Simulation summary

formula & space group & case & theory & remark & cell volume per atom [A^3/atom] & measured \\
\hline
Sn7S3SeTe3 & R3m, no. 160 & - & r²SCAN & - & 29 & - \\
Zr4NiIrGe2Si2 & Cm, no. 8 & - & r²SCAN & - & 17 & - \\
PuO & R-3m & - & MACE-MPA-0 (machine-learned potential) & doubtful & 15 & - \\
Sr2Zn3Ga4Si & P-4m2, no. 115 & (001) in-plane biaxial strain of +1.6% & GGA-PBEsol & - & 20 & - \\
Ti3Co4Ag & R-3m, no. 166 & - & GGA-PBEsol & - & 13 & - \\
fcc Ag & - & - & EAM (force field) & - & 17 & volume = 17.06 Å³/atom (diffraction) \\
MnFeCo4Ga2 & P4/mmm & - & MACE-MPA-0 (machine-learned potential) & - & 12 & - \\
ZrNi2Si2 & I4/mmm, no. 139 & (100) in-plane biaxial strain of +2% & HSE12 & - & 14 & unstrained ZrNi2Si2 (I4/mmm): volume = 13.61 Å³/atom (diffraction) \\
BaNiO2 & Cmcm, no. 63 & (100) in-plane biaxial strain of +1.6% & GGA-PBEsol & - & 16 & unstrained BaNiO2 (Cmcm): volume = 15.66 Å³/atom (diffraction) \\
Ni2AuCuIn8 & P422 & - & PET-OMat-S (machine-learned potential) & - & 20 & - \\
Ba2Al2O5 & P4/mmm, no. 123 & at 5 GPa & GGA-PBEsol & - & 13 & - \\
NbAgGe2 & P4/nmm & - & LAK & - & 18 & - \\
C4H6N2Te2Ge & Pmmn & - & rVV10 & doubtful: it relaxed to a cell whose proportions differ from the given one's by over 8% & 16 & - \\
Ti6CoPd & Pm-3, no. 200 & - & r²SCAN & - & 15 & - \\
C12H11Cl3CoN6 & P-1, no. 2 & at 2 GPa & rVV10 & - & 11 & C12H11Cl3CoN6 (P-1) at ambient pressure: volume = 11.87 Å³/atom (100 K, diffraction) \\
CrHfF6 & I4/mmm, no. 139 & spin-unpolarized & r²SCAN & - & 16 & - \\
Cu2CdSiSe3Te & Cm, no. 8 & - & PBEsol+U & - & 23 & - \\
Rb4HfS4 & I-42m, no. 121 & at 1 GPa & LDA & - & 35 & - \\
Sc2GeN & P6_3/mmc, no. 194 & - & OFR2 & - & 15 & - \\
Mg2Hf2Pt4SbAs3 & C2, no. 5 & (001) in-plane biaxial strain of -2.4% & SevenNet-l3i5 (machine-learned potential) & - & 20 & - \\
Rh2Al2Sn & P-3m1, no. 164 & - & vdW-DF3-opt1 & - & 17 & - \\
KReBr6 & R-3, no. 148 & (0001) in-plane biaxial strain of -2% & PET-OMat-S (machine-learned potential) & - & 35 & - \\
Pb2SnSSe2 & P-3m1, no. 164 & - & GGA-PBEsol & - & 27 & - \\
TiNbAu8 & P4/m, no. 83 & - & GGA-PBEsol & - & 17 & - \\